According to PBEsol, Sc₂PSb (P6₃/mmc, No. 194) (on the lattice of Sc2PBi) has a c33 of 127.5 GPa, a c44 of 62.42 GPa, a Voigt-Reuss-Hill Poisson ratio ν_VRH of 0.320, a longitudinal sound speed in the polycrystalline material of 4.971 km/s, a transverse acoustic velocity vT in polycrystalline form of 2.559 km/s and a Debye temperature ΘD from the average sound velocity of 306.2 K. According to r²SCAN, CaF2-type PtAl₂ has a density of electronic states g(E) within roughly 0.2 eV on either side of the Fermi level of 0.376 states/eV per atom and a Fermi-surface average of vF of 10.41 10⁵ m/s. According to PBEsol, CsBH₂F₂ (P4̄m2, No. 115) (Pmm2 order with 67% unlike pairs) has a volume per atom of 17.1 Å³/atom. At the r²SCAN level, BiSbO2Se (Cmmm) (-2.25% biaxial strain in the (001) plane, other dimensions held) (remark: doubtful: the gap is so narrow that the bands may be crossed or inverted) shows a calculated smallest direct gap of 1.273 eV. At the HSE06 level, MgCd₂Zn₂O₅ (Cm, No. 8) shows an electron effective mass of 0.24 mₑ. At the vdW-DF-cx level, Ba₂HfOS₃ (Immm, No. 71) shows an electron effective mass of 0.54 mₑ. At the PBEsol level, MgScAlTe₄ (I4̄, No. 82) shows a bulk modulus K of 24 GPa. At the rev-vdW-DF2 level, ZrTe5 (Cmcm) (-2% biaxial strain in the (001) plane) shows a volume per atom of 32.5 Å³/atom. According to r²SCAN+D3(BJ), C6H10N4O (P-1) (remark: doubtful) has an electron effective mass of 3.37 mₑ. At the r²SCAN+SOC level, In₂TiN₃ (Cmmm, No. 65) shows a density of electronic states g(E) within roughly 0.4 eV on either side of the Fermi level of 0.336 states/eV per atom. According to PBEsol, Cu5PS4Cl2 (Amm2) has a ρ_calc of 4.571 g/cc, an avg. NN distance rNN of 2.194 Å, a unit cell dimension a of 6.801 Å, a unit-cell parameter b of 10.36 Å, a unit cell dimension c of 5.648 Å and a mean first-shell distance ⟨R⟩ for the Cu site of 2.309 Å. According to PET-MAD-S 1.6 (machine-learned potential), Ba4Ta2O9 (P63/m) has a volume per atom of 17.7 Å³/atom. Measurements on it find a volume of 17.83 Å³/atom (diffraction). According to r²SCAN+D3(BJ), Sr2TeCl2 (P-3m1) (on the lattice of Ca2TeCl2) has a calculated bandgap energy of 3.18 eV. According to HSE06, Bi₂GeO₅ (Cmc2₁, No. 36) (+3% biaxial strain in the (001) plane, other dimensions held) has a calculated smallest direct gap of 3.816 eV. Experimentally, Bi2GeO5 (orthorhombic, Cmc21) has an optical gap of 3.35 eV (powder, nanostructure, from absorption edge near 370 nm, nanosheet microflowers, UV-vis diffuse reflectance). At the r²SCAN level, SrO (P6₃/mmc, No. 194) (-1% biaxial strain in the (11-20) plane) (remark: doubtful) shows an electron effective mass of 0.72 mₑ. When unstrained SrO (Fm-3m) is measured, the electron mass is 0.77 m_e (polaron, Hall mobility). At the LDA level, MgHgS₂ (P3m1, No. 156) shows a volume per atom of 23.6 Å³/atom. At the AM05 level, SrBr₂ (P6₃/mmc, No. 194) shows a volume per atom of 28.7 Å³/atom. When SrBr2 (P4/n) is measured, the volume is 32.08 Å³/atom (diffraction). At the r²SCAN level, Si₅CSn₄ (R3m, No. 160) (-0.5% biaxial strain in the (11-20) plane) shows a volume per atom of 23.3 Å³/atom. At the PET-OMat-S (machine-learned potential) level, NbTe (P6₃/mmc, No. 194) shows a volume per atom of 24.1 Å³/atom. According to PET-OMat-S (machine-learned potential), Mg₂AgAu₃Zn₁₀ (Cm, No. 8) has an E_form of -0.18 eV atom⁻¹. At the r²SCAN+D3(BJ) level, NbMo3Se6Te2 (P3m1) (-0.8% biaxial strain in the (0001) plane) shows a perpendicular strain ε⊥ along the (0001) normal of 0.362 %. At the rigid-ion Morse (force field) level, Ca4Ti3O10 (I4/mmm) shows a bulk modulus K of 160 GPa. At the r²SCAN+rVV10 level, PtS2O8 (C2/m) shows a bulk modulus K of 26 GPa. At the evGW@r²SCAN level, Al2SiO5 (Pnnm) (at 8 GPa) shows an energy at which optical absorption first reaches 10 per micrometre of 10.41 eV, a R at 589 nm of 4.455 %, an index of refraction at 589 nm of 1.535, a 589 nm extinction coefficient of 0.000, an index of refraction at 193 nm of 1.606 and a 193 nm extinction coefficient of 0.000. In the lab, Al2SiO5 (andalusite, Pnnm) at ambient pressure shows a refractive index of 1.639 (at 589 nm, mean of principal indices).